Computed values

Crystal  Symmetry  Case  Functional  Result  experiment
3R-MoTe2  R3m  sheet, 3 layers  HSE06@PBE  calculated smallest direct gap 1.473 eV  bulk MoTe2 (P63/mmc): smallest direct gap 1.06 eV (spectroscopic ellipsometry)
Sc2YN3  P-3m1  neutral Y vacancy, 24-atom cell, from the pure elements  PET-MAD-S 1.6 (machine-learned potential)  E_form 8.21 eV  -